We ran DFT (LDA) on orthoenstatite-type magnesium metagermanate (window: 770 1250) and found that its strongest IR peak position (770–1250 cm⁻¹) is 854 1/cm, its maximum IR mode intensity (770–1250 cm⁻¹) is 124 km/mol per formula unit, its volume-normalised total infrared band strength in the range 770–1250 cm⁻¹ is 6.51 km/mol per Å³, its relative contribution of the most intense infrared peak in the range 770–1250 cm⁻¹ to the total intensity of the whole spectrum is 4 % and its highest Γ-point phonon frequency without LO–TO splitting is 913 1/cm. When it is measured, the highest zone-centre phonon is 903 cm⁻¹ (powder, micro-Raman spectroscopy).
We ran DFT (r2SCAN) on ZrSi2O6 in C2/c (remark: with a line 89% as strong at 994 cm⁻¹) and found that its strongest IR peak position (770–1250 cm⁻¹) is 824 1/cm.